AlBNP (Amm2) by DFT (LDA) (remark: doubtful) -> electronic density of states near the Fermi level (within about 0.4 eV) 0.115 states/eV per atom
Y$_2$Ga$_3$N$_5$ (No. 166) by AM05 -> harmonic mean of the directional hole effective masses 0.655 m0
cubic perovskite BaGeO3 (Pm-3m) by MACE-MPA-0 (machine-learned potential) -> volume per atom 12.6 Å3/atom
MgCd$_3$Zn$_2$S$_6$ (No. 156), +1.5% uniaxial strain along [1-100], other dimensions held by DFT (PBE) -> elastic strain energy 1.216 meV/atom, uniaxial stress σ (positive in tension) 1.280 GPa
δ-WN (P-6m2) by rSCAN (remark: doubtful: it includes the strain energy of another functional's geometry) -> E − E$_{WZ}$ -30.25 meV/atom
vanadium(IV) sulfide (No. 164) by r²SCAN+rVV10 (remark: doubtful: it includes the strain energy of another functional's geometry) -> formation energy from the elements -1.05 eV atom⁻¹
Fe3Pt2Ni3 (P4mm) by DFT (r2SCAN) -> electronic density of states near the Fermi level (within about 0.2 eV) 0.619 states/eV per atom, degree of spin polarisation around E$_F$ -54.30 %, largest atomic spin magnetic moment 3.097 μB
Pb$_3$Ge$_2$S$_5$ (No. 166) by DFT (LDA) -> volume per atom 22.0 Å3/atom
wurtzite magnesium monoxide, +2.4% uniaxial strain along [0001] by PBE+D3(BJ) (remark: without LO-TO splitting) -> maximum zone-center phonon frequency (no LO-TO splitting) 530 cm^-1; vs observed: unstrained MgO (rocksalt, Fm-3m): highest zone-centre phonon 396 cm⁻¹ (single crystal, 300 K, infrared spectroscopic ellipsometry)
Au$_2$AlPbO$_4$ (No. 187), +2% biaxial strain in the (0001) plane by DFT (PBE) -> electronic density of states near the Fermi level (within about 0.4 eV) 0.242 states/eV per atom, elastic strain energy 4.275 meV/atom, average in-plane stress (tensile positive) 2.554 GPa
hafnium(III) nitride (No. 187) by vdW-DF-cx -> DOS at the Fermi level 0.856 states/eV per atom, E − E(P63/mmc) 372.6 meV/atom
Sc$_2$Ti$_2$O$_7$ (No. 227) by DFT (PBEsol) -> crystallographic density D$_x$ 4.240 g/cc
CePbCuO$_4$ (No. 107) by SevenNet-0 (machine-learned potential) -> c$_{44}$ 7.27 GPa, Hill-averaged Poisson ratio 0.252
Rb$_2$MoCl$_6$ (No. 225) by PET-OMat-S (machine-learned potential) -> lowest q = 0 optical phonon frequency ν$_{opt}$ (minus sign if imaginary) 21.44 cm^-1
Ni$_3$SO$_6$ (No. 146), +1.5% biaxial strain in the (0001) plane, other dimensions held by hybrid DFT (HSE06) (remark: not the ground state) -> largest atomic spin magnetic moment 1.713 μB
RuCoSi$_2$ (No. 123), +3% biaxial strain in the (001) plane, other dimensions held by SevenNet-l3i5 (machine-learned potential) -> elastic strain energy 31.62 meV/atom, average in-plane stress (tensile positive) 13.63 GPa